Simulation summary

rev-vdW-DF2 predicts that monolayer SnS2 on a polar monolayer of α-In2Se3-type Ga2S3 (1×1 on 1×1 cells, the polar layer strained to fit, the polar layer's dipole away from SnS2, which lies on its sixfold side) (remark: not checked against measurements) has a calculated energy gap of 1.4 eV.
HSE06 on r2SCAN+rVV10 geometries predicts that Y-doped wurtzite Al0.83Sc0.17N with Y on 12.5% of cation sites (fully relaxed, single Al34Sc8Y6N48 SQS) (remark: this method missed its lab check) has a calculated energy gap (counting any defect levels) of 4.5 eV.
DFT-HSE06 predicts that Ga/Ta co-doped tetragonal HfO2 (P42/nmc) with 12.5% Ga and 12.5% Ta on the cation sites (fully relaxed, single Hf24Ga4Ta4O64 SQS) (remark: not checked against measurements; the tetragonal cell is distorted, and is tetragonal only on average) has a calculated energy gap (counting any defect levels) of 5.6 eV.
r2SCAN+rVV10 gives anatase-phase TiO2 in which 1 N and 1 F replace O atoms in a cell of 8 formula units (lowest arrangement found, stress-free, space group Cmm2) (remark: not checked against measurements) a calculated energy gap of 1.9 eV.
HSE06 on r2SCAN+rVV10 geometries gives layered hexagonal (held flat) AlN with La on 4.17% of the cation sites (stress-free, one quasi-random Al46La2N48 cell) (remark: this method missed its lab check) a calculated energy gap (counting any defect levels) of 4.1 eV.
HSE06 on r2SCAN+rVV10 geometries gives Y-doped wurtzite Al0.67Sc0.33N with Y on 8.33% of cation sites ((0001) film, biaxial strain ε = +3%, one quasi-random cation arrangement in an Al28Sc16Y4N48 cell) (remark: this method missed its lab check) a calculated energy gap (counting any defect levels) of 3.6 eV.
DFT (LDA) predicts that Gd-doped wurtzite GaN with Gd on 8.33% of cation sites ((0001) film, biaxial strain ε = -3%, one quasi-random cation arrangement in a Ga44Gd4N48 cell) (remark: the same calculation in HSE06 missed its lab check; 4f levels left out) has a calculated energy gap (counting any defect levels) of 2.2 eV.
DD-PBE0 on r2SCAN+rVV10 geometries predicts that rock-salt MgO with 1 Be for Mg in 16 formula units ((001) film clamped to the lattice of NbN, space group Cm) (remark: not checked against measurements) has a calculated energy gap of 7.0 eV.
r2SCAN+rVV10 predicts that wurtzite Al0.67Sc0.33N doped with Ge (18.8% of cation sites), charge-compensated by cation vacancies (6.25% of cation sites) (fully relaxed, single Al20Sc16Ge9N48 SQS) (remark: the same calculation in HSE06 missed its lab check) has a calculated energy gap (counting any defect levels) of 2.6 eV.
DFT-PBEsol gives layered hexagonal phase of GaN containing calcium at 25% and titanium at 25% of the cation sites, constrained to stay flat (fully relaxed, single Ga24Ca12Ti12N48 SQS) (remark: the same calculation in HSE06 missed its lab check) a calculated energy gap (counting any defect levels) of 0.8 eV.
HSE06 on r2SCAN+rVV10 geometries predicts that ZrO2 in the tetragonal P42/nmc structure with Sc replacing 6.25% of the cations, charge-balanced by vacancies on 1.56% of the O sites (coherent with the (001) plane of the polar phase at -2% biaxial strain, in its own most stable orientation, one SQS supercell (Zr30Sc2O63)) (remark: not checked against measurements) has a calculated energy gap (counting any defect levels) of 5.6 eV.
DD-PBE0 on r2SCAN+rVV10 geometries gives the 4-formula-unit perovskite SrTiO3 cell containing 2 Er in place of Ti and 1 vacant O site (unstressed, most stable arrangement identified, Pm space group) (remark: not checked against measurements; 4f levels left out) a calculated energy gap of 4.6 eV.
HSE06 on r2SCAN+rVV10 geometries predicts that wurtzite AlN with Ca on 12.5% of the cation sites and Zr on 12.5% of the cation sites (stress-free, one quasi-random Al36Ca6Zr6N48 cell) (remark: this method missed its lab check) has a calculated energy gap (counting any defect levels) of 2.6 eV.
HSE06 on r2SCAN+rVV10 geometries predicts that polar o-ZrO2 with 6.25% of the cations replaced by Ti ((111) epitaxial film, biaxial strain of +2%, alloy modelled by one Zr30Ti2O64 SQS, spatially uniform switching by oxygen transit through the metal planes, via Pbcm) has a calculated energy gap (at the transition state) of 4.6 eV.
HSE06 on r2SCAN+rVV10 geometries predicts that La-doped wurtzite Al0.67Sc0.33N with La on 2.08% of cation sites (zero pressure, single Al31Sc16LaN48 SQS realization, uniform (no nucleation or domain walls) switching through the layered hexagonal structure) has a calculated energy gap (at the transition state) of 2.7 eV.
HSE06 on r2SCAN+rVV10 geometries gives monoclinic HfO2 (P21/c) with 3.12% of its metal sites occupied by Sn and 1.56% of its O sites empty, the vacancies being uncompensated (fully relaxed, single Hf31SnO63 SQS) (remark: not checked against measurements) a calculated energy gap (counting any defect levels) of 3.8 eV.
HSE06 on r2SCAN+rVV10 geometries predicts that wurtzite AlN alloyed with Ca and Ge at 8.33% and 8.33% of the cation sites, respectively (zero stress, one Al40Ca4Ge4N48 SQS supercell, best unconstrained minimum-energy path found for switching 48 f.u.) has a calculated energy gap (at the transition state) of 3.7 eV.
HSE06 on r2SCAN+rVV10 geometries gives Y-doped wurtzite AlN with Y on 41.7% of cation sites (zero stress, one Al28Y20N48 SQS supercell, best unconstrained minimum-energy path found for switching 48 f.u.) a calculated energy gap (at the transition state) of 3.4 eV.
DD-PBE0 on r2SCAN+rVV10 geometries predicts that KTaO3 (perovskite) ((001) film, -1% epitaxial strain, P4mm structure) (remark: not checked against measurements) has a calculated energy gap of 3.9 eV.
RPBE//rev-vdW-DF2 gives tungsten(VI) dichloride dioxide (space group Pmc21) (remark: has imaginary modes; on a k-mesh that can miss the band edges) a calculated energy gap of 2.1 eV. Measurements on WO2Cl2 (Cc) find a band gap of 2.8 eV (UV-vis diffuse reflectance).
HSE06 on r2SCAN+rVV10 geometries predicts that perovskite-type SrTiO3 in which lanthanum replaces 1 of the strontium atoms and aluminum replaces 1 of the titanium atoms in 4 formula units (energetically preferred among sampled configurations, mechanically free, P2 structure) (remark: not checked against measurements) has a calculated energy gap of 3.5 eV.
DD-PBE0 on r2SCAN+rVV10 geometries gives the rutile modification of TiO2 ((101) epilayer at 25% of the lattice-matching strain for MoO2, SG P1) (remark: not checked against measurements; its symmetry isn't settled) a calculated energy gap of 3.0 eV.
HSE06 on r2SCAN+rVV10 geometries gives wurtzite Al0.75Sc0.25N doped with Si (12.5% of cation sites), charge-compensated by cation vacancies (4.17% of cation sites) (fully relaxed, single Al28Sc12Si6N48 SQS) (remark: this method missed its lab check) a calculated energy gap (counting any defect levels) of 3.7 eV.
HSE06 on r2SCAN+rVV10 geometries predicts that polar o-ZrO2 with 6.25% of the cations replaced by Si ((111) film, in-plane biaxial strain 0%, a single quasi-random Zr30Si2O64 configuration, best (lowest) unconstrained path found for reversing P in 32 f.u.) has a calculated energy gap (at the transition state) of 5.6 eV.
DFT-r2SCAN gives polar o-HfO2 co-doped with cation-site La (3.12%) and anion-site F (1.56%) (fully relaxed, single Hf31LaO63F SQS) (remark: not checked against measurements) a calculated energy gap (counting any defect levels) of 4.9 eV.
DFT (LDA) gives a single layer of SnS-type GeSe (armchair strain: +2%, zigzag axis: fixed, ions relaxed, initial structure: polar) (remark: not checked against measurements) a calculated energy gap of 0.9 eV.
DFT-PBEsol predicts that In-substituted Al0.67Sc0.33N in the rocksalt structure (In cation-site fraction 2.08%) (fully relaxed, single Al31Sc16InN48 SQS) (remark: the same calculation in HSE06 missed its lab check) has a calculated energy gap (counting any defect levels) of 1.4 eV.
HSE06 on r2SCAN+rVV10 geometries predicts that WSe2 (4 layers, stacking AbA/BaB/AbA/BaB) (site order: bottom to top, uppercase = anion) (remark: not checked against measurements) has a calculated energy gap of 1.6 eV.
DFT-PBEsol predicts that polar o-HfO2 with 6.25% of the cations replaced by Ce (coherent with the (111) plane of the polar phase at +3% biaxial strain, in its own most stable orientation, one SQS supercell (Hf30Ce2O64)) (remark: not checked against measurements) has a calculated energy gap (counting any defect levels) of 2.0 eV.
DFT (LDA) gives AlN:Lu (16.7 cat%), layered hexagonal structure with the layers fixed flat (Al40Lu8N48 SQS supercell, one configuration, coherent with wurtzite (0001) at -3% biaxial strain) (remark: the same calculation in HSE06 missed its lab check) a calculated energy gap (counting any defect levels) of 2.4 eV.
HSE06 on r2SCAN+rVV10 geometries gives a bilayer of MoSSe (Se-Mo-S from the bottom) on WSe2 in AbA BcB stacking (sites lettered from the bottom, anions in capitals, strained to a common lattice) (remark: not checked against measurements) a calculated energy gap of 1.7 eV.
DFT (LDA) gives a 5-layer stack of MoS2 in AbA BaB CbC BaB AbA stacking (sites lettered from the bottom, anions in capitals) (remark: not checked against measurements) a calculated energy gap of 0.8 eV.